CsKAgBiI6 in F-43m was studied in WC (remark: doubtful: it includes the strain energy of another functional's geometry), where its heat of formation equals -0.97 eV per atom.
Within DFT (LDA), rhombohedral AsGaInN in R3m is found to have a heat of formation of 0.09 eV per atom.
Within PET-OMat-S (machine-learned potential), trigonal CGe4Si3 in P3m1 is found to have a heat of formation of 0.33 eV per atom.
hexagonal InTe (indium(II) telluride) in P6_3/mmc was studied in DFT-PBE, where its heat of formation equals -0.28 eV per atom. As measured, InTe (I4/mcm) has a formation enthalpy of -17.2 kcal/mol (298 K).
Within DFT-PBEsol, Ge5SSe2Te2 in Cm is found to have a heat of formation of -0.17 eV per atom.
monoclinic ZrSe2 (zirconium(IV) selenide) in P2_1/c was studied in r²SCAN+D3(BJ), where its heat of formation equals -1.49 eV per atom.
Within PET-MAD-S 1.6 (machine-learned potential), MoTe2 in P21/m (remark: doubtful: it includes the strain energy of another functional's geometry) is found to have a heat of formation of -0.26 eV per atom. Experiment gives it a formation enthalpy of -84 kJ/mol (powder, 298.15 K, quoted from O'Hare and Hope).
Within DFT (r2SCAN), orthorhombic SSe2Zn3 in Imm2 is found to have a heat of formation of -0.89 eV per atom.
hexagonal Br3ISr2 in P-6m2 was studied in DFT (LDA), where its heat of formation equals -2.09 eV per atom.
rhombohedral CdSnO3 (cadmium metastannate) in R32 was studied in MACE-MPA-0 (machine-learned potential), where its heat of formation equals -1.55 eV per atom.
orthorhombic MgCo2O4 (magnesium cobaltite) in Cmcm was studied in DFT (LDA), where its heat of formation equals -1.75 eV per atom.
tetragonal AsBaFZn in P4/nmm was studied in PET-MAD-S 1.6 (machine-learned potential), where its heat of formation equals -2.15 eV per atom.
trigonal C2N2Nb3V in P3m1 was studied in SevenNet-l3i5 (machine-learned potential), where its heat of formation equals -0.53 eV per atom.
Within DFT-PBE, YAgSi in P-62m (remark: doubtful: it includes the strain energy of another functional's geometry) is found to have a heat of formation of -0.62 eV per atom.
Within DFT-PBE, monoclinic HfZrO4 (hafnium zirconate) in Pc (remark: doubtful: it includes the strain energy of another functional's geometry) is found to have a heat of formation of -3.43 eV per atom.
Within PET-MAD-S 1.6 (machine-learned potential), tetragonal HLi4P in I4_1/a is found to have a heat of formation of -0.59 eV per atom.
Within DFT (r2SCAN), rhombohedral In3O6Sc in R3 is found to have a heat of formation of -2.35 eV per atom.
Within DFT-PBE, trigonal lithium metaniobate (remark: doubtful: it includes the strain energy of another functional's geometry) is found to have a heat of formation of -2.55 eV per atom. Experimentally, it has a formation enthalpy of -1342 kJ/mol (rhombohedral, powder, 298 K, oxide melt solution calorimetry with thermochemical cycle).
Within SevenNet-0+D3(BJ) (machine-learned potential), monoclinic CsHg4K3Sb4 in P2/m is found to have a heat of formation of -0.37 eV per atom.
orthorhombic AlAu in Pnma was studied in WC (remark: doubtful: it includes the strain energy of another functional's geometry), where its heat of formation equals -0.41 eV per atom. As measured, AlAu (phase not stated) has a formation enthalpy of -77.4 kJ/mol (assumed ordered).
Within DFT-PBE, monoclinic GeO8Si2Sn in C2 (remark: doubtful: it includes the strain energy of another functional's geometry) is found to have a heat of formation of -2.05 eV per atom.
Within PET-OMat-S (machine-learned potential), trigonal AlInPSb in P3m1 is found to have a heat of formation of -0.22 eV per atom.
Within DFT-PBEsol, Ti2SiGe in C2/m is found to have a heat of formation of -0.57 eV per atom.
Within rev-vdW-DF2, tetragonal HfN3Zr2 in I4/mmm is found to have a heat of formation of -1.99 eV per atom.